Task: estimate the DFT-r2SCAN result for the (010) surface of HgZn3STe3 (#38) (21.2 Å film).
Answer: VBM depth below vacuum 5.43 eV

Q: What does DFT-HSE06 give for the (110) surface of Zr5Fe4Rh (#123) (8.9 Å film)?
A: The net magnetic moment μ is 0.58 Bohr magnetons per atom.

Task: estimate the DFT-r2SCAN result for CaGeO3 (#15).
Answer: average volume per atom 13.4 A^3/atom
When CaGeO3 (Pnma) is measured, the volume is 10.32 Å³/atom (diffraction).

Q: What does DFT-HSE06 give for the neutral Si vacancy (site 2 of 13) in Ge2Si13C (#8) (32-atom cell, from the pure elements) (remark: doubtful: it includes the strain energy of another functional's geometry)?
A: The defect formation energy is 2.68 eV.

Q: What does DFT-PBEsol give for La2Au4GaGe3 (#115)?
A: The DOS within ~0.4 eV of EF is 0.364 states/eV per atom.

Q: What does mTASK give for the (010) surface of Al3P2Sb (#44) (12.1 Å film)?
A: The electron affinity χ is 3.69 eV.

Task: estimate the DFT-r2SCAN result for a neutral Ni-on-Zr antisite in ZrNbNiP (#11) (32-atom cell).
Answer: DOS within ~0.4 eV of EF 0.678 states/eV per atom

Q: What does DFT-r2SCAN give for Si-site Al (next to 4 Ir and 1 Si) in La2Ir3RhSi4 (#21) (1 in 12)?
A: The lattice constant a is 5.849 Å, the b-axis length is 5.851 Å, the unit-cell edge length c is 10.38 Å, the average nearest-neighbor distance at the 5-coordinate dopant site is 2.516 Å and the relative change in volume per atom is 0.612 %.

Task: estimate the PET-OMat-S (machine-learned potential) result for a neutral Mn vacancy in MnCo2Si (P4/mmm) (32-atom cell, from the pure elements).
Answer: defect formation energy 1.65 eV

Task: estimate the TM result for ZrTi2V2N5 (#139) (remark: doubtful: it includes the strain energy of another functional's geometry).
Answer: ΔHf -1.48 eV atom⁻¹

Task: estimate the rVV10 result for vanadium-site Te in 1T-VS2 (11.1% Te).
Answer: lattice constant a 3.327 Å, unit-cell edge length c 5.756 Å, average nearest-neighbor distance at the 6-coordinate dopant site 2.530 Å and relative change in volume per atom 4.182 %

Task: estimate the DFT-r2SCAN result for SrNi2Ga2 (#70).
Answer: average volume per atom 18.6 A^3/atom